Calculated properties

[DFT (PBE)] niobium arsenide(100) slab (I41md, #109), 6.9 Å film: workfunction = 4.56 eV
[HSE06+D3(BJ)] ordered GaSe0.5S0.5, neutral missing Ga atom (next to 1 Ga and 3 Se) in a sheet, 36-atom cell (remark: doubtful): IP = 6.22 eV
[DFT (PBEsol)] AlNbN2 (R-3m, #166) (remark: doubtful): mean Fermi speed = 4.762 10⁵ m/s
[DFT (PBEsol)] Ni6CuAl (P4/mmm, #123), Pd-for-Cu substitution, 1 in 4: mean density of states in a window of roughly ±0.4 eV centred on E_F = 1.144 states/eV per atom, electron spin polarization in an energy window around E_F = -32.20 %, net spin magnetisation per cell = 8.044 μB, largest on-site spin moment = 0.390 μB
[DFT (PBEsol)] B2 PdAl(110) slab, 8.7 Å film (remark: doubtful: it includes the strain energy of another functional's geometry): surface energy = 1.52 J m-2
[DFT-LDA] rubidium hexafluoronickelate(IV) (Fm-3m, #225): heat of formation = -2.41 eV per atom
[DFT (PBE)] TiNbC2(10-10) slab (R-3m, #166), 3.6 Å film: mean density of states in a window of roughly ±0.2 eV centred on E_F = 0.385 states/eV per atom
[PBE0@PBE] zinc oxide(10-10) slab, 8.5 Å film: IP = 7.76 eV; vs experimental value: ionisation energy = 8 eV ((10-10) face)
[revPBE] W2CoNi (Pmmm), (110) surface, 8.7 Å film: mean density of states in a window of roughly ±0.2 eV centred on E_F = 1.080 states/eV per atom
[WC] Sc3AlIn2N6 (C2/m, #12): calculated band gap = 1.28 eV
[LAK] AlBAs2, (11-20) film, about 9 Å thick ({110} on the underlying cubic axes): calculated band gap = 0.85 eV
[DFT (r2SCAN)] ordered Hf0.8Zr0.2Se2 (C2/m, #12), nanosheet, 2 layers: IP = 5.89 eV